IrZnIn2 (P63/mmc, no. 194) was studied in DFT-r2SCAN, where its ρ equals 11.00 g/cm3, its energy relative to the most stable decomposition products equals 26 meV atom⁻¹, its cohesive energy equals 3.59 eV atom⁻¹ and its density of states at the Fermi level equals 0.21 per eV per atom.
Ti2V7Fe (P4/mmm, no. 123) was studied in DFT-r2SCAN, where its total magnetic moment per atom equals 0.0 μB per atom.
Within DFT-PBE, DyAu2In (Fm-3m) is found to have a rigidity modulus of 22.1 GPa and a Young's modulus of elasticity of 61 GPa.
Tl2HgHfTe4 (I-42m) was studied in DFT-r2SCAN, where its ρ equals 7.94 g/cm3 and its energy relative to the most stable decomposition products equals 58 meV atom⁻¹.
Measurements on Ce4B2N5 (C2/m) find a volume of 14.01 Å³/atom (diffraction). Ce4B2N5 (C2/m, no. 12) was studied in DFT-PBE, where its volume per atom equals 14 A^3/atom.
NaCo3O6·2H2O (C2/m) was studied in r2SCAN+U, where its total magnetic moment per atom equals 0.0 μB per atom.
Within r2SCAN+rVV10, vanadium antimonate (P21/m, no. 11) is found to have a ΔHf of -2.1 eV atom⁻¹.
LiFePd2 (Fm-3m, no. 225) was studied in DFT-PBE, where its total magnetic moment per atom equals 0.9 μB per atom.
Within r2SCAN+rVV10, KCrO2 (R-3m) is found to have a bulk elastic modulus of 133 GPa.
Na2Li3AuS3 (C2/m, no. 12) (element: Au) was studied in r2SCAN, harmonic, where its single-axis r.m.s. atomic displacement √⟨u²⟩ of Au at T = 298 K (r2SCAN meta-GGA) equals 0.114 angstrom.
Within r2SCAN+rVV10, AgFeCrF7 (Cc, no. 9) is found to have a ρ of 4.66 g/cm3, an energy relative to the most stable decomposition products of 12 meV atom⁻¹ and a cohesive energy of 4.35 eV atom⁻¹.
As measured, AgAlS2 (P3m1) has a volume of 18.14 Å³/atom (diffraction). Within r2SCAN+rVV10, silver aluminum disulfide (R-3m, no. 166) is found to have a volume per atom of 17 A^3/atom.
Within DFT-HSE06, Li2SrMgP2 (P3m1, no. 156) is found to have a calculated smallest direct gap of 2.58 eV.
Within DFT-PBE, TmAuIn (P-62m, no. 189) is found to have a bulk elastic modulus of 87 GPa.
C8H20NCl5 (P-42m, no. 111) was studied in r2SCAN+D4, where its total magnetic moment per atom equals 0.0 μB per atom.
Within r2SCAN+rVV10, Tl3CuBrCl4 (C2/c, no. 15) (remark: the magnetic order is undecided) is found to have a maximum local moment m_max of 0.51 μB, a spontaneous magnetization of 0.05 T and a lowest energy among non-FM spin configurations, referenced to FM of 0.5 meV per magnetic atom.
MgHfF6 (P312, no. 149) was studied in r2SCAN0, where its ΔHf equals -4.1 eV atom⁻¹.
Within r2SCAN+rVV10, IrTeCl (P2/m, no. 10) is found to have a calculated Eg of 0.0 eV.
KZr2F9 (P-3m1, no. 164) was studied in DFT-PBE, where its ΔHf equals -3.6 eV atom⁻¹.
K2MnP2O7 (P-421m, no. 113) was studied in r2SCAN+U, where its ρ equals 2.78 g/cm3 and its energy relative to the most stable decomposition products equals 8 meV atom⁻¹.
KBaAs (P63/mmc) was studied in r2SCAN+rVV10, where its ρ equals 4.18 g/cm3, its energy relative to the most stable decomposition products equals 163 meV atom⁻¹ and its cohesive energy equals 2.92 eV atom⁻¹.
CsNa4Br5 (I4mm, no. 107) was studied in r2SCAN+rVV10, where its total magnetic moment per atom equals 0.0 μB per atom.
IrPdAg2Cd4 (P4mm, no. 99) was studied in the learned potential PET-MAD, at its own relaxed structure and not DFT's, where its volume after relaxation with a machine learning potential equals 17.75 A^3/atom, its formation energy from a machine learning potential at its own optimized geometries equals -0.091 eV atom⁻¹ and its MLIP energy above competing phases (MLIP-relaxed structures) equals 80 meV atom⁻¹.
Within DFT-r2SCAN, Y6Fe13Sb (I4/mcm, no. 140) is found to have a ΔHf of -0.2 eV atom⁻¹.
Within the Hubbard-I limit (on PBEsol, with multiplets scaled to measurement), SmMo2Si2C (P4/mmm, no. 123) is found to have a position of the empty 4f level relative to EF of 1.33 eV and a mean lanthanide oxidation state in the Hubbard-I limit of 3.
KNaPdF4 (Pmmm, no. 47) was studied in G0W0 from HSE06, where its lowest direct HSE06+G0W0 bandgap equals 5.65 eV and its difference between the lowest direct and fundamental band gaps (E_dir − Eg) from G₀W₀ on top of HSE06 equals 0.18 eV.
Within DFT-r2SCAN, neptunium diselenide (Cmcm, no. 63) is found to have a ρ of 8.53 g/cm3, an energy relative to the most stable decomposition products of -20 meV atom⁻¹, a cohesive energy of 4.82 eV atom⁻¹ and a density of states at the Fermi level of 0.57 per eV per atom.
NbIBr3 (Immm, no. 71) was studied in r2SCAN+rVV10, where its total magnetic moment per atom equals 0.0 μB per atom.
Experiment gives AgBiCr4O14 (I4) a volume of 14.67 Å³/atom (diffraction). Within DFT-PBE, AgBiCr4O14 (I4, no. 79) is found to have a volume per atom of 15 A^3/atom.
Within r2SCAN+rVV10, PbZnIn2Se4 (Cmc21, no. 36) is found to have a ρ of 6.39 g/cm3, an energy relative to the most stable decomposition products of 114 meV atom⁻¹ and a cohesive energy of 3.20 eV atom⁻¹.
Within DFT-HSE06, CaAl2Si2-type BaMg2As2 (P-3m1) is found to have a calculated Eg of 1.7 eV.
Within DFT-PBE, KHfH5 (P4/n) is found to have a total magnetic moment per atom of 0.0 μB per atom.